When Au₂HgGeS₂Te₂ (C2) is calculated with DFT (PBEsol), the volume is 27 Å³/atom.
Measurements on GeTe (Fm-3m) find a volume of 27.16 Å³/atom (diffraction). When GeTe (Pmn2₁) is calculated with optB88-vdW, the volume is 29 Å³/atom.
We ran r2SCAN+rVV10 on CrNi₅ (F-43m) (remark: not the ground state) and found that its volume is 11 Å³/atom.
In experiments on MoP (P-6m2), the volume is 14.35 Å³/atom (diffraction). When MoP (Cmcm) is calculated with AM05, the volume is 14 Å³/atom.
When Ag₃Au₂Sn (C2) is calculated with r2SCAN meta-GGA, the volume is 18 Å³/atom.
As measured, LuB2 (P6/mmm) has a volume of 11.26 Å³/atom (diffraction). We ran r2SCAN meta-GGA on AlB2-type LuB2 (P6/mmm) and found that its volume is 11 Å³/atom.
We ran HSEsol+SOC on Pd₃MgCu₂ (P-3m1) and found that its volume is 14 Å³/atom.
We ran DFT (PBEsol) on ZnIn₂S₂Se₂ (P1) and found that its volume is 25 Å³/atom.
We ran HSE12 on MgGaAlSeS₂Te (P1) (-0.8% biaxial strain in the (001) plane) and found that its volume is 25 Å³/atom.
We ran r2SCAN meta-GGA on RuPSe (P21/c) and found that its volume is 16 Å³/atom.
We ran GAM on ordered Mg₀.₂Hg₀.₈Se₀.₂Te₀.₈ (Imm2) and found that its volume is 37 Å³/atom.
We ran MACE-MPA-0 (machine-learned potential) on AlScInN₃ (P2/m) and found that its volume is 11 Å³/atom.
When Cu₆BSn₂ (Fm-3m) is calculated with PET-OMat-S (machine-learned potential), the volume is 14 Å³/atom.
We ran HSE06 hybrid DFT on Nb₂N (R-3m) (at 8 GPa) and found that its volume is 13 Å³/atom.
When ordered Si₀.₅Ge₀.₃Sn₀.₂ (R3m) (at 1 GPa) is calculated with DFT (PBEsol), the volume is 23 Å³/atom.
We ran PET-OMAD-S (machine-learned potential) on Y₂O₂Te (I4/mmm) and found that its volume is 18 Å³/atom.